Computed values

Sc-doped layered hexagonal GaN (16.7% of cation sites, layers held flat), clamped to the wurtzite phase's (0001) plane at 0% biaxial strain, one quasi-random Ga40Sc8N48 cell by r2SCAN+rVV10 (remark: not checked against measurements) -> lattice constant a 3.235 Å, lattice constant c 4.949 Å
rutile TiO2 with 2 B for Ti and 1 O vacancy in 8 formula units, lowest arrangement found, stress-free, space group P1, the ideal rutile cell's axes a ≤ b by r2SCAN+rVV10 (remark: not checked against measurements; the rutile cell is probably only metastable) -> lattice constant a 4.576 Å, lattice constant b 4.646 Å, lattice constant c 2.933 Å, volume per formula unit 31.17 Å³, largest deviation of a cell angle from 90° 0.8 degrees
ScGe (scandium monogermanide) [Cmcm], axes c < a < b by PBEsol -> lattice constant a 3.977 Å, lattice constant b 10.001 Å, lattice constant c 3.737 Å; vs experimental value: a = 4.007, b = 10.06, c = 3.762 Å (powder, diffraction, on the paper's own axes)
MgO (rock salt), (001) film at +2% biaxial strain, space group I4/mmm, pseudocubic axes a ≤ b by r2SCAN+rVV10 (remark: not checked against measurements) -> lattice constant a 4.271 Å, lattice constant b 4.271 Å, lattice constant c 4.141 Å, volume per formula unit 18.88 Å³
Rh3Pb2S2 [R-3m] by r²SCAN -> lattice constant a (hexagonal axes) 5.753 Å, lattice constant c (hexagonal axes) 13.936 Å
LuRh [Pm-3m] by r²SCAN -> lattice constant a 3.333 Å; vs experimental value: a = 3.334 Å (CsCl type, 298 K)
cubic rocksalt (B1) ZnO with 25% calcium substitution on the cation sublattice, stress-free, one quasi-random Zn36Ca12O48 cell by PBEsol (remark: not checked against measurements) -> lattice constant a 4.396 Å
Pb-substituted polar orthorhombic Hf0.5Zr0.5O2 with Pb on 3.12% of cation sites and 1.56% of the O sites vacant to compensate it, stress-free, one quasi-random Zr16Hf15PbO63 cell by r2SCAN+rVV10 (remark: not checked against measurements) -> lattice constant a 5.267 Å, lattice constant b 5.036 Å, lattice constant c 5.081 Å
magnesium-doped wurtzite ZnO (58.3% of cation sites), stress-free, one quasi-random Mg28Zn20O48 cell by r²SCAN (remark: not checked against measurements) -> lattice constant a 3.258 Å, lattice constant c 5.137 Å
polar Pca2₁ phase of HfO2 with 9.38 cat.% Ce, stress-free, one quasi-random Hf29Ce3O64 cell by LDA -> lattice constant a 5.208 Å, lattice constant b 5.019 Å, lattice constant c 5.045 Å
cation-codoped polar orthorhombic ZrO2 containing Al (12.5% of cation sites) and Nb (12.5% of cation sites), stress-free, one quasi-random Zr24Al4Nb4O64 cell by PBEsol (remark: not checked against measurements) -> lattice constant a 5.288 Å, lattice constant b 4.970 Å, lattice constant c 5.030 Å
anatase-phase TiO2 with 1 Ti replaced by Mg and 2 O replaced by F in a cell of 8 formula units, lowest arrangement found, stress-free, space group Cm, the ideal anatase cell's axes a ≤ b by PBEsol (remark: not checked against measurements) -> lattice constant a 3.766 Å, lattice constant b 3.842 Å, lattice constant c 9.542 Å, volume per formula unit 34.51 Å³, largest deviation of a cell angle from 90° 0.1 degrees
GaN with dual cation substitution by Mg (12.5%) and Si (12.5%) in the layered-hexagonal (h-BN-type) phase, layers held planar, stress-free, one quasi-random Ga36Mg6Si6N48 cell by r²SCAN (remark: not checked against measurements) -> lattice constant a 3.312 Å, lattice constant c 4.589 Å
wurtzite GaN with Gd on 50% of the cation sites, stress-free, one quasi-random Ga24Gd24N48 cell by HSE06 (remark: not checked against measurements) -> lattice constant a 3.598 Å, lattice constant c 5.300 Å
8-formula-unit BaZrO3 perovskite supercell with 4 Ca substituted for Ba, one quasi-random cell, stress-free, space group Pm, pseudocubic axes a ≤ b ≤ c by PBEsol (remark: not checked against measurements) -> lattice constant a 4.093 Å, lattice constant b 4.095 Å, lattice constant c 4.102 Å, volume per formula unit 68.74 Å³
LuIr3B2 [P6/mmm] by RPBE (remark: the lattice has imaginary phonons at 295 K in one or more functionals) -> lattice constant a 5.4612 Å, lattice constant c 3.1571 Å